crystal & space group & experiment & method & shear modulus [GPa] & Young's modulus E [GPa] & Poisson's ratio (μ) & mass density [g/cm3] & bulk modulus (K) [GPa] & universal anisotropy index A^U \\
\hline
Ca2HfRh4As3 & P-4m2 & - & r²SCAN & 50.5 & 134 & 0.33 & 8.14 & 132 & 0.28 \\
YCo3Si2 & Imma & - & r²SCAN & 118 & 292 & 0.23 & 6.70 & 182 & 0.05 \\
Sn2Sb2Se5 & P-3m1 & - & r²SCAN+rVV10 & 24.4 & 61.0 & 0.25 & 5.98 & 38.4 & 1.3 \\
Co6Sn5B2 & P-62m & - & r²SCAN & 90.5 & 228 & 0.26 & 8.92 & 159 & 0.06 \\
Ca2LaSbO6 & P21/c & - & r²SCAN & 61.6 & 160 & 0.30 & 5.18 & 130 & 0.32 \\
La6As2PSe3 & C2/m & - & r²SCAN+rVV10 & 42.2 & 106 & 0.26 & 6.08 & 74.4 & 1.5 \\
C3H10CdCl2O2S & Pna21 & - & r²SCAN+rVV10 & 6.8 & 17.5 & 0.30 & 2.22 & 14.2 & 0.56 \\
V6InAl & Pm-3 & - & r²SCAN & 51.9 & 136 & 0.31 & 6.15 & 117 & 0.02 \\
FeNi4Cu3 & I4/mmm & - & r²SCAN & 76.1 & 202 & 0.33 & 9.08 & 193 & 1.9 \\
Ca2NiPd2 & Immm & - & r²SCAN & 31.3 & 82.8 & 0.32 & 5.83 & 76.8 & 1.1 \\
NiInTiSe3 & P21/m & - & r²SCAN & 20.8 & 52.4 & 0.26 & 5.82 & 34.1 & 1.7 \\
YPd4Si & Cmmm & - & r²SCAN & 44.0 & 121 & 0.37 & 8.88 & 155 & 1.7 \\
EuZn5 & P6/mmm & - & r²SCAN & 42.7 & 107 & 0.25 & 7.58 & 71.6 & 0.32 \\
Ag2Ni2F7 & Fd-3m & - & r²SCAN+U & 30.8 & 84.0 & 0.36 & 5.66 & 104 & 0.01 \\
Sc3Zr2Co2 & C2/m & - & r²SCAN & 38.4 & 99.6 & 0.30 & 5.27 & 81.1 & 0.14 \\
FeNiRh2 & P4/mmm & - & r²SCAN & 90.5 & 238 & 0.31 & 10.4 & 212 & 1.7 \\
MgTiO3 & P-1 & MgTiO3 (R-3): bulk modulus = 161 GPa (single crystal, high-pressure single-crystal X-ray diffraction); MgTiO3 (geikielite, ilmenite type, R-3): density = 3.896 g/cm³ (299 K, X-ray diffraction) & r²SCAN & 33.5 & 87.4 & 0.31 & 2.81 & 66.1 & 2.4 \\
Ag3AuS2 & R32 & Ag3AuS2 (uytenbogaardtite, R-3c): density = 8.3 g/cm³ & r²SCAN & 4.9 & 14.3 & 0.45 & 6.81 & 46.8 & 6.8 \\
C12H12CuN2O6 & Cc & - & r²SCAN+rVV10 & 10.0 & 27.2 & 0.36 & 1.78 & 22.7 & 6.5 \\
ThGa2 & P6/mmm & - & r²SCAN & 67.6 & 166 & 0.23 & 9.27 & 100 & 0.31 \\
Gd2Ni2Al & Immm & - & r²SCAN & 34.5 & 92.0 & 0.33 & 8.05 & 90.6 & 0.54 \\
La4B4Br5 & C2/m & - & r²SCAN+rVV10 & 18.4 & 45.3 & 0.23 & 5.00 & 19.0 & 5.2 \\
Y2AgSi & Amm2 & - & r²SCAN & 45.2 & 113 & 0.26 & 5.47 & 77.2 & 0.35 \\
ScPd2Sn2 & Pmmn & - & r²SCAN & 32.3 & 88.1 & 0.36 & 8.11 & 107 & 0.57 \\